At the r2SCAN+rVV10 level, Ag8Se (space group Cmmm) shows a bulk modulus B$_{0}$ of 95 GPa.

According to DFT (r2SCAN), InMoZr$_{2}$ (space group Fm$\bar{3}$m) has a crystal density of 8.03 g/cm3, a decomposition energy ΔE$_{d}$ (compound minus competing phases) of 103 meV atom⁻¹, an energy of cohesion of 5.04 eV per atom and a Fermi-level density of states of 0.57 per eV per atom.

At the r2SCAN+rVV10 level, CaGeN2 (space group I-42d) shows a cell volume per atom of 13 Å³ per atom.

According to DFT (r2SCAN), the (001) surface of LiHfPd (space group P4/nmm) has an E$_{surf}$ of 0.4 J m⁻².

At the evGW0 from r2SCAN level, In$_{2}$Mg$_{3}$Se$_{6}$ (space group R3) shows a minimum vertical QP gap in eigenvalue-only self-consistent GW with fixed W (evGW0) of 2.77 eV.

According to DFT (r2SCAN), TaMgLaCaO$_{6}$ (space group Pc) has a r2SCAN phonon thermal conductivity in the a direction at 300 K from Boltzmann transport theory of 3.55 W/m-K, a lattice thermal cond. κ$_{latt}$ ∥ b (T = 300 K, r2SCAN, Boltzmann eq.) of 3.00 W/m-K, a lattice thermal conductivity along the c axis at 300 K (BTE, r2SCAN) of 3.42 W/m-K, a phonon mean free path at 50% cumulative lattice thermal conductivity at 300 K (BTE, r2SCAN) of 47.1 nm, a direction-averaged phonon thermal conductivity of the isotopically pure crystal at 300 K from the Boltzmann transport equation with r2SCAN of 3.37 W/m-K and a four-phonon contribution to the total scattering rate of heat-carrying phonons at 300 K (BTE, r2SCAN) of 5.9 %.

According to DFT (r2SCAN), Pd$_{12}$ZrY$_{3}$ (space group P4/mmm) has an E$_{f}$ of -0.9 eV per atom.

According to r2SCAN+rVV10, BiZn$_{2}$O$_{6}$P (space group Pnma) has a crystal density of 6.40 g/cm3, a decomposition energy ΔE$_{d}$ (compound minus competing phases) of 12 meV atom⁻¹ and an energy of cohesion of 4.60 eV per atom.

At the r2SCAN, quasi-harmonic to first order level, beta-Ca2SiO4 (space group P21/c) shows a r2SCAN-calculated average linear thermal expansivity at T = 300 K of 12.1 10⁻⁶/K, a linear thermal expansivity α averaged from 300 K to 1000 K using the r2SCAN meta-GGA of 13.6 10⁻⁶/K, a thermodynamic Gruneisen parameter γ$_{th}$ at T = 300 K from the r2SCAN meta-GGA of 1.56 and a (∂P/∂T)_V at 300 K (r2SCAN) of 3.82 MPa/K. In experiments on it, the linear thermal expansion coefficient is 14.1 10⁻⁶/K (295 to 923 K, high-temperature powder X-ray diffraction at ambient pressure).

At the r2SCAN+rVV10 level, Mo$_{6}$CaTe$_{8}$ (space group R$\bar{3}$) shows a max. plasma freq. of 1.21 eV and a plasma frequency ratio (largest/intermediate) of 1.0.

According to HSE06+D3, Al$_{5}$Tm$_{3}$O$_{12}$ garnet has an E$_{f}$ of -3.5 eV per atom.

At the DFT (r2SCAN) level, the (131) Fe$_{13}$Re$_{3}$ surface (space group Amm2) shows an E$_{surf}$ of 2.9 J m⁻².